Crystal; Symmetry; System; expt.; Method; Remark; Result
trigonal Hg3Cd3S5Se; P3m1; -; -; r²SCAN; -; directionally averaged hole effective mass (harmonic mean) 0.157 mₑ
tetragonal Ga2AgLiS4; I-42m; -; -; rSCAN; doubtful: the differences between the cells may be largely numerical noise or rounding; electron band mass 0.25 mₑ
hexagonal Sn6Mn6Mg; P6/mmm; NM calculation; -; PBEsol; -; V/N 16.0 Å³/atom
triclinic SnZrHf2O8; P1; +0.8% uniaxial strain parallel to [001]; -; PET-OMat-S (machine-learned potential); -; V/N 12.0 Å³/atom
rhombohedral ScYB2O6; R-3; -; -; LDA; -; V/N 10.5 Å³/atom
wurtzite AlSb; -; -; AlSb (F-43m): volume 28.86 Å³/atom (diffraction); PBE; -; V/N 30.2 Å³/atom
tetragonal CuMgPI; P4/mmm; lattice fixed to that of MgCuPBr; -; PBE; -; "average distance from each atom to its closest neighbor 2.595 Å; average nearest-neighbor distance at the 6-coordinate I site 2.663 Å"
SiO2; P6422; +3% biaxial strain in the (0001) plane; unstrained SiO2 (P42/mnm): highest zone-centre phonon 966.2 cm⁻¹ (Raman); PBE; without LO-TO splitting; highest optical phonon frequency at Γ 1128 cm-1
rhombohedral InScO3; R-3; under biaxial strain of +1% in the (0001) plane; -; PBEsol; -; V/N 13.2 Å³/atom
monoclinic AlGa3In2P6; Cm; -; -; PET-OMat-S (machine-learned potential); -; V/N 22.6 Å³/atom
rhombohedral Ru2N; R-3m; -; -; rSCAN; -; "near-Fermi-level density of states (DOS, window half-width ≈ 0.2 eV) 1.045 states/eV per atom; avg. Fermi velocity vF 4.373 10⁵ m/s"
MgLu2O4; I4/mmm; -; -; LDA; -; V/N 10.8 Å³/atom